Computed values

compound; symmetry; case; functional; remark; result; measured
TiPt4Pd3Si8; #6; neutral silicon on the platinum site (site 4 of 4), simulation box of 32 atoms; r²SCAN; -; density of states within about 0.4 eV of the Fermi level 0.358 states/eV per atom; -
Mg4In3Ga2; #12; neutral indium vacancy defect (next to 3 Ga, 2 In and 7 Mg), simulation box of 36 atoms; HSE; -; density of states within about 0.4 eV of the Fermi level 0.343 states/eV per atom; -
HfSeHBr; #160; two-dimensional (2D) nanosheet, 1-layer; rVV10; -; hole mass (harmonic mean over directions) 0.561 m_e; -
Mg2La3Al7; #166; neutral lanthanum vacancy defect (20-fold site), simulation box of 48 atoms; HSE12s+SOC; -; density of states within about 0.4 eV of the Fermi level 0.311 states/eV per atom; -
SrCuZnGe2; #129; (100) surface plane, 6.4 Å slab; HSE03; -; work function 3.88 eV; -
Ti2Se3; P21/m; (010) surface, 3.5 Å film; GGA-PBEsol; -; surface energy 0.63 J/m2; -
NbPdZn2; #123; (110) surface plane, 6.1 Å slab; rMS-RPBEl; doubtful; density of states within about 0.2 eV of the Fermi level 0.772 states/eV per atom; -
PbO2; -; (110) film, about 9 Å thick, with S for the outermost O; r²SCAN; -; electron affinity 6.06 eV; -
Nb3Ni5Sb5; #5; neutral native niobium interstitial, relative to the pure elements, supercell of 26 atoms; rev-vdW-DF2; doubtful: it includes the strain energy of another functional's geometry; formation energy 0.97 eV; -
Hf6CuTe2; #189; -; GGA-PBEsol; -; lowest optical phonon at the zone centre (negative if imaginary) 82.94 cm⁻¹; -
Ba2Ag3GaAl4; C222; La substituting for Ba, 1 in 6; HSE; -; density of states within about 0.4 eV of the Fermi level 0.449 states/eV per atom; -
Cs2PdTeO6; #164; (11-20) surface plane, 6.4 Å slab; HSE; -; theoretical band gap 3.85 eV; -
LaCoAl; #12; (010) surface plane, 6.6 Å slab; r²SCAN; -; work function 3.24 eV; -
AuGa2Se4; P-42m; -; HSE; -; density of states within about 0.4 eV of the Fermi level 0.390 states/eV per atom; -
SiTe; C2; sheet, 1 layer; r2SCAN+rVV10; -; electron affinity 3.61 eV; -
Cd2HgSeTe2; #8; bismuth substituting for selenium, on 1 of 6 sublattice sites; HSE; -; "theoretical widest gap near the Fermi level 0.393 eV; theoretical gap between filled and empty levels 0.000 eV"; -
CrSeI; P21/m; sheet, 2 layers; DFT-LDA; -; electron affinity 4.68 eV; -
Nb2W3Mo4; P-3m1; (0001) surface, 16.6 Å film; r²SCAN; -; "mean distance to the nearest neighbour 2.658 Å; distance between the film's outermost nuclei 15.13 Å; shortest distance between two atoms 2.474 Å"; -
Na2UO4; Pbam; (100) surface, 5.7 Å film; r²SCAN; -; surface energy 0.58 J/m2; -
ordered SnS1.2Se0.8; #156; -; DFT-LDA; -; "theoretical widest gap near the Fermi level 0.577 eV; theoretical gap between filled and empty levels 0.577 eV"; SnS1.2Se0.8 (alloy, P-3m1): optical gap = 1.71 eV (300 K, piezoreflectance)
La3AuGa3Ge2; #189; -; GGA-PBEsol; -; volume 22.4 Å³/atom; -
La3GaO; #12; (110) surface plane, 12.4 Å slab; HISS; -; density of states within about 0.2 eV of the Fermi level 0.589 states/eV per atom; -
TaFeSi; Pnma; (100) surface, 12.2 Å film; r2SCAN+rVV10; doubtful; theoretical band gap 0.00 eV; -
V2MoMn; Fm-3m; -; r²SCAN; -; theoretical band gap 0.00 eV; -